DFT results

α-PbO2-type SnO2 in Pbcn, +2% biaxial strain in the (010) plane by PBEsol → atomic volume 12.2 A^3/atom; vs experiment: unstrained SnO2 (P42/mnm): volume 11.92 Å³/atom (diffraction)
rock-salt PbSe in Fm-3m, at 4 GPa by vdW-DF2 → atomic volume 30.7 A^3/atom; vs experiment: PbSe (Fm-3m) at ambient pressure: volume 28.45 Å³/atom (120 K, diffraction)
In4Se3S in P3m1 by GW (G0W0@PBE) → theoretical lowest direct bandgap 1.069 eV
ZnHgSe2 in P3m1, +0.8% biaxial strain in the (0001) plane by r2SCAN → strain along the (0001) plane normal -0.606 %
V3PtAg2O8 in Cmc2_1 by r2SCAN → net magnetic moment μ 0.36 μ_B/atom
TaVO5 in P2/m by PET-MAD-S 1.6 (machine-learned potential) → atomic volume 12.7 A^3/atom; vs experiment: TaVO5 (Pnma): volume 16.19 Å³/atom (diffraction)
NiPtCo2Si4 in Pm by PET-OMat-S (machine-learned potential) → atomic volume 12.8 A^3/atom
ZnPb2SeTe2 in P-3m1 by PBEsol (remark: doubtful: it includes the strain energy of another functional's geometry) → enthalpy of formation -0.31 eV/atom